First-principles data

PET-MAD-S 1.6 (machine-learned potential) gives a nanosheet of lead mercury selenide PbHgSe₂ (remark: without LO-TO splitting) a highest phonon wavenumber at q = 0 (without LO–TO splitting) of 175 cm^-1.
PBE+D3(BJ) predicts that trigonal GaAlAsSb in P3m1 (uniaxial strain ε = +1.6% along [0001]) (remark: without LO-TO splitting) has a highest phonon wavenumber at q = 0 (without LO–TO splitting) of 326 cm^-1.
SevenNet-0+D3(BJ) (machine-learned potential) predicts that Sr2HfSnO6 in I4/m (+2% uniaxial strain along [110], other dimensions held) (remark: without LO-TO splitting) has a highest phonon wavenumber at q = 0 (without LO–TO splitting) of 755 cm^-1.
SevenNet-l3i5+D3(BJ) (machine-learned potential) predicts that LaLuO3 in P3m1 (remark: without LO-TO splitting) has a highest phonon wavenumber at q = 0 (without LO–TO splitting) of 517 cm^-1.
PET-MAD-S 1.6+D3(BJ) (machine-learned potential) predicts that monoclinic InSe in C2/m (ε_biax = +1.2% in the (001) plane) (remark: without LO-TO splitting) has a highest phonon wavenumber at q = 0 (without LO–TO splitting) of 222 cm^-1. In experiments on unstrained InSe (gamma (layered), R3m), the highest zone-centre phonon is 227 cm⁻¹ (Raman).
PBE+D3(BJ) predicts that WZ InP (remark: without LO-TO splitting) has a highest phonon wavenumber at q = 0 (without LO–TO splitting) of 328 cm^-1. In the lab, InP (zinc blende, F-43m) shows a highest zone-centre phonon of 305 cm⁻¹ (single crystal, 300 K, Raman scattering).
rev-vdW-DF2 gives L12 LaSn3 in Pm-3m (remark: without LO-TO splitting) a highest phonon wavenumber at q = 0 (without LO–TO splitting) of 133 cm^-1.
SevenNet-0 (machine-learned potential) gives monoclinic titanium vanadium oxide Ti₃VO₈ in C2/m (remark: without LO-TO splitting) a highest phonon wavenumber at q = 0 (without LO–TO splitting) of 735 cm^-1.